With r2SCAN meta-GGA, we obtain for CsHgPb in I-4, No. 82 a net magnetic moment μ of 0.00 μB/atom. Calculations on Rb3TiCl4F2 in I4/mmm with HSE06 hybrid DFT yield a computed smallest direct band-gap energy Eg,dir of 3.69 eV. Calculations on Cs2GdI6K in P2_1/c, No. 14 with GGA-PBE yield a highest magnetic moment on any atom of 6.91 Bohr magnetons, a magnetic polarization J of 0.16 T and an energy advantage of parallel spin alignment over the best alternative arrangement of 0.0 meV per magnetic atom. With r2SCAN meta-GGA, we obtain for CuRhSe3Te in Pc, No. 7 a ΔHf of -0.32 eV per atom. With r2SCANh, we obtain for LiNa3O6Sn2 in C2/m, No. 12 a computed Eg of 4.56 eV. With DD-r2SCANH with spin-orbit coupling, we obtain for NbS4 in C2/m a computed Eg of 2.07 eV. Calculations on F12ThZr2 in C2/m, No. 12 with PBE0 yield a net magnetic moment μ of 0.00 μB/atom. With r2SCAN+U+rVV10, we obtain for Br4Mo2O in C2/m, No. 12 a net magnetic moment μ of 0.00 μB/atom. With r2SCAN meta-GGA, we obtain for NbO6OsRb2 in R-3m, No. 166 a volumetric mass density of 6.41 g/cm³ and a cohesive energy per atom of 5.33 eV per atom. Calculations on Li2MgO4Ti in I-4m2, No. 119 with HSE06 hybrid DFT yield a computed smallest direct band-gap energy Eg,dir of 3.52 eV. Calculations on copper mercury iodide in I-42m, No. 121 (gap: HSE06, wavelength: 1550, thickness: 500) with r2SCAN+rVV10 yield a computed Kane energy at the minimum direct band gap of 2.21 eV. Calculations on α-FeSO4 in Cmcm with r2SCAN+U yield a computed Eg of 3.28 eV. With r2SCAN+U, we obtain for Br2Na3Ni5O10 in P1, No. 1 (remark: the magnetic order is undecided) a net magnetic moment μ of 0.00 μB/atom. Calculations on AlCoNiO4 in P4_122, No. 91 with r2SCAN+U yield a mean atomic volume of 9.3 Å3/atom. With r2SCAN+U+rVV10, we obtain for AgCl3Mn in R-3, No. 148 a net magnetic moment μ of 0.00 μB/atom. Calculations on CuMn3NaSe4 in Pmm2, No. 25 with r2SCAN meta-GGA yield a net magnetic moment μ of 0.00 μB/atom. With GGA-PBE, we obtain for aluminum potassium sulfate in P-3, No. 147 a mean atomic volume of 13.7 Å3/atom. In the lab, KAl(SO4)2 (P321) shows a volume of 12.72 Å³/atom (diffraction). With r2SCAN+rVV10, we obtain for LiOH·H2O in Pmc2_1, No. 26 a ΔHf of -1.37 eV per atom. When LiOH(H2O) (C2/m) is measured, the formation enthalpy is -788 kJ/mol. Calculations on SiHF3 in C2/m with r2SCAN+D4 yield a ΔHf of -2.54 eV per atom. With HSE06 hybrid DFT, we obtain for GeHfRu2 in Fm-3m, No. 225 a computed smallest direct band-gap energy Eg,dir of 0.58 eV. Calculations on BaNaSb in F-43m, No. 216 with r2SCAN meta-GGA yield a volumetric mass density of 3.77 g/cm³, a signed distance to the hull of all other phases (positive above) of 79 meV/atom and a cohesive energy per atom of 2.88 eV per atom. With r2SCAN+U, we obtain for sodium barium orthovanadate in P3, No. 143 a mean atomic volume of 15.4 Å3/atom. Calculations on Cs3Gd2Cl9 in P-3m1 with r2SCAN+rVV10 yield a computed Eg of 4.26 eV. With r2SCAN meta-GGA, we obtain for CaMg2 in Fd-3m, No. 227 a ΔHf of -0.13 eV per atom. Measurements on CaMg2 (Laves phase, P63/mmc) find a formation enthalpy of -39.4 kJ/mol (298 K, acid solution calorimetry).